At the r²SCAN+D3(BJ)-ATM level, LiInRuH₆ [P312, trigonal] (remark: doubtful) shows a directional harmonic mean hole mass ⟨1/m_h*⟩⁻¹ of 4.410 m₀.
At the DFT (PBEsol) level, Pb₂Ti₃O₈ [C2/m, monoclinic] shows a directional harmonic mean hole mass ⟨1/m_h*⟩⁻¹ of 0.618 m₀, a VRH shear modulus G of 40.48 GPa, a Hill Young's modulus E_H of 106.3 GPa, an isotropic Poisson ratio (VRH) of 0.313 and a longitudinal wave velocity of the polycrystalline aggregate of 4.791 km/s.
According to DFT (r2SCAN), Y₂NiZn [P4/mmm, tetragonal] has a density of 6.024 g/cc, a mean NN distance of 2.973 Å, a length of lattice vector a of 3.454 Å, a unit cell dimension c of 6.975 Å and an avg. NN distance at the Ni site (8 neighbors) of 2.945 Å.
According to PET-OMAD-S+D3(BJ) (machine-learned potential), tantalum pentoxide (Ta₂O₅) [C2/m, monoclinic] has an ω_max(Γ) of the simulation cell of 905.4 1/cm.
According to r²SCAN+SOC, VZn₂Al [P4/mmm, tetragonal] has an average DOS within approximately ±0.2 eV of the Fermi level of 0.297 states/eV per atom and an average Fermi velocity of 4.911 10⁵ m/s.
At the DFT (r2SCAN) level, LaYGaSn [Amm2, orthorhombic] shows a dimensionless electron–phonon coupling λ_el-ph of 0.427 and an electron mean free path at 300 K of 3.391 nm.
According to SCAN, NbTi₅C₆ [P-3m1, trigonal] has an average DOS within approximately ±0.4 eV of the Fermi level of 0.202 states/eV per atom.
According to optB88-vdW, rhombohedral antimony ([1-100], [0001] shear strain component = +2.25%) (remark: without LO-TO splitting) has an ω_max(Γ) of 148 1/cm. In the lab, unstrained Sb (R-3m) shows a highest zone-centre phonon of 155.8 cm⁻¹ (single crystal, 7 K, femtosecond pump-probe reflectivity).
According to rVV10, InGaSe₂Te [Cm, monoclinic] has a VRH shear modulus G of 10.81 GPa, a Hill Young's modulus E_H of 29.15 GPa and an isotropic Poisson ratio (VRH) of 0.348.
At the hybrid DFT (HSE06) level, RbScCdF6 [P312] shows a calculated band gap E_g of 7.31 eV.
According to DFT (r2SCAN), Rh₂Sn₃Pb [Fmm2, orthorhombic] (at 12 GPa) (remark: without LO-TO splitting) has an ω_max(Γ) of 260 1/cm.
At the rev-vdW-DF2 level, Sc₄Sb₃Se [Cmmm, orthorhombic] shows an enthalpy of formation of -1.15 eV per atom.